1. Bi2Ta3S6 (P-62m): DFT-r2SCAN density 7.67 g/cm³, energy above competing phases -40 meV/atom, cohesive energy 5.22 eV/atom, states at Fermi level 0.30 per eV per atom
2. CuLi8N3 (P6/mmm): r²SCAN+rVV10 hole mass in the heaviest direction 3.08 mₑ, holes' distance to the next band at their edge 0.00 eV, electrons' least distance to the next band, among the states near their edge 1.28 eV, holes' least distance to the next band, among the states near their edge 0.00 eV, mean mass of the heavier carrier 1.17 mₑ, contrast between the electrons' and the holes' directions 3.9
3. BiLiNa2O4 (P2/c): DFT-r2SCAN density 5.65 g/cm³, energy above competing phases 5 meV/atom, cohesive energy 3.74 eV/atom
4. Ba2N (P-31m): DFT-r2SCAN formation energy -0.4 eV per atom
5. Sn2SbSF5 (Pm): DFT-r2SCAN density 4.22 g/cm³, energy above competing phases 104 meV/atom, cohesive energy 3.75 eV/atom
6. BeMg2La2Si3 (Amm2): DFT-r2SCAN resistivity at 300 K 34 μΩ cm
7. LiLuC (F-43m), start: r²SCAN: derived from G0W0@r²SCAN calculated mismatch between the G0W0 gap and 2.3 eV 0.89 eV
8. ordered Ga0.5Al0.5 (P4/mmm): DFT-r2SCAN share of sunlight that a flat surface absorbs 7 %, plasmonic quality −ε1/ε2 at 633 nm 2.50, reflectance at 633 nm 92 %, transmittance of daylight through a film 10 nm thick 7 %, contrast of the reflectance between polarisations at 633 nm 7 points, ratio of the second-greatest to the greatest of the three principal plasma energies 1
9. HgOHF (P2_12_12_1): DFT-r2SCAN volume 13 Å³ per atom [observed: volume 12.59 Å³/atom (diffraction)]
10. LuKF4 (Cmcm): DFT-r2SCAN static dielectric constant 7
11. CdSc3N (Pm-3m): DFT-r2SCAN formation energy -1.1 eV per atom
12. MgAg7 (P-6m2): DFT-r2SCAN volume 17 Å³ per atom
13. RbF3 (R-3m): DFT-HSE06 calculated least direct gap 4.27 eV
14. TaScN2 (R3m): DFT-r2SCAN formation energy -1.8 eV per atom
15. CsI2 (P4/mmm), no spin: r²SCAN+rVV10 density 3.97 g/cm³, cohesive energy 2.38 eV/atom, states at Fermi level 0.154 per eV per atom
16. InPbCl3 (R3c): DFT-r2SCAN density 4.49 g/cm³, energy above competing phases 37 meV/atom, cohesive energy 3.02 eV/atom